Simulation summary

| crystal | symmetry | system | theory | volume per atom [Å3/atom] | experiment |
|---|---|---|---|---|---|
| CsTi2CP | P4mm | - | PET-OMAD-S (machine-learned potential) | 23.8 | - |
| hexagonal LaBr3 | P63/m | - | GGA-PBEsol | 30.2 | volume 30.98 Å³/atom (diffraction) |
| YGe2NbO8 | I-4 | - | GGA-PBE | 11.0 | - |
| TaVN₂ | P-6m2, hexagonal | (0001) biaxial strain, ε = -1% | r²SCAN | 9.6 | - |
| NbMo₃Se₈ | Pmm2, orthorhombic | -3% strain applied along the [001] axis | r2SCAN+D3(BJ) | 20.4 | - |
| ordered Ba₀.₅Ca₀.₅WO₄ | I-4, tetragonal | (001) biaxial strain, ε = -0.5% | GGA-PBEsol | 14.6 | - |
| Ta₂GaC MAX phase | - | +0.5% strain applied along the [0001] axis | PET-MAD-S 1.6 (machine-learned potential) | 14.2 | - |
| ordered Mg₀.₃₇₅Zn₀.₆₂₅O | Pm, monoclinic | - | GGA-PBE | 12.3 | - |
| AlB₂N₃ | C2/m, monoclinic | at 0.5 gigapascals | r2SCAN+rVV10 | 10.2 | - |
| ordered In₀.₇₅Ga₀.₂₅P₀.₂₅As₀.₇₅ | R3m, rhombohedral | -3% strain applied along the [11-20] axis | GGA-PBEsol | 25.8 | - |
| In₃Sb₃SeTe₈ | Cm, monoclinic | (001) biaxial strain, ε = -0.8% | PBE+D3(BJ) | 30.1 | - |
| rock salt SnS | - | - | MACE-MPA-0 (machine-learned potential) | 25.1 | volume 24.39 Å³/atom (diffraction) |
| RuFeAl₂ | P4/mmm, tetragonal | - | GGA-PBEsol | 12.4 | - |
| Co₄Ti₄Sn₇ | I4/mmm, tetragonal | - | GGA-PBE | 17.5 | - |
| CaY₂CrO₆ | R-3, rhombohedral | at 12 gigapascals | LAK | 11.9 | - |
| FeB-type YNi | Pnma, orthorhombic | - | MACE-MPA-0 (machine-learned potential) | 20.3 | volume 20.34 Å³/atom (diffraction) |
| Mn₃Al₂O₆ | Cm, monoclinic | - | PBE+U | 11.5 | - |
| cristobalite-type BAsO₄ | - | - | GGA-PBEsol | 11.6 | volume 11.26 Å³/atom (diffraction) |
| ScSbSeTe₂ | Imm2, orthorhombic | - | GGA-PBE | 29.4 | - |
| SeMoO₆ | P4/mmm, tetragonal | at 2.5 gigapascals | PBE+U | 13.1 | - |
| GeIn₂S₂Te₂ | I-4m2, tetragonal | - | GGA-PBEsol | 25.9 | - |
| BaSrZr2O6 | P4/mmm | - | GGA-PBE | 14.9 | - |
| CoNiSi4 | R-3m | - | PET-OMat-S (machine-learned potential) | 13.0 | - |
| Ce₄AuCdCu₂ | Pmmm, orthorhombic | - | GGA-PBE | 22.6 | - |
| In₃GaN₃Sb | Pmm2, orthorhombic | - | GGA-PBEsol | 17.5 | - |
| A15 V₃Pb | Pm-3n, cubic | -0.8% strain applied along the [111] axis | SevenNet-0 (machine-learned potential) | 15.9 | unstrained V3Pb (Pm-3n): volume 15.04 Å³/atom (diffraction) |
| GeSi5 | C2/m | - | DFT-LDA | 20.1 | - |
| ordered Cd₀.₂₅Zn₀.₇₅S₀.₇₅Se₀.₂₅ | R3m, rhombohedral | -1% strain applied along the [0001] axis | Stillinger-Weber (force field) | 21.8 | - |
| WTi₃C₄ | R-3m, rhombohedral | (0001) biaxial strain, ε = -1% | PET-OMat-S (machine-learned potential) | 10.1 | - |
| IrCoGe₂ | P2₁, monoclinic | - | r²SCAN | 13.8 | - |
| BaCd₂CSe | P3m1, trigonal | (0001) biaxial strain, ε = -1% | GGA-PBEsol | 22.9 | - |
| CuAu-ordered GaAs₀.₅Sb₀.₅ | P-4m2, tetragonal | - | GGA-PBE | 27.0 | - |